First-principles data

We ran r2SCAN meta-GGA on Y6SbS5 in C2/m, monoclinic and found that its V/N is 22.6 Å^3/atom. When K4MnAs2S8 in P2/c, monoclinic is calculated with r²SCAN+rVV10, the V/N is 26.2 Å^3/atom. Experimentally, it has a volume of 26.67 Å³/atom (293 K, diffraction). We ran r²SCAN+rVV10 on Br in Cmce and found that its V/N is 30.5 Å^3/atom. Measurements on it find a volume of 32.99 Å³/atom (170 K, diffraction). We ran r²SCAN+U+rVV10 on Mg2NiBr6 in C2/m, monoclinic and found that its V/N is 25.6 Å^3/atom. We ran r2SCAN meta-GGA on ZrPt2Ag in I4/mmm and found that its V/N is 16.8 Å^3/atom. When RbTl3In2Br6 in C2/m, monoclinic is calculated with r²SCAN+rVV10, the V/N is 36.3 Å^3/atom. When Zr2Mn3Si4 in P2_1/c, monoclinic is calculated with r2SCAN meta-GGA, the V/N is 14.8 Å^3/atom. When Ni5PtAl2 in Pbam, orthorhombic is calculated with r2SCAN meta-GGA, the V/N is 11.7 Å^3/atom.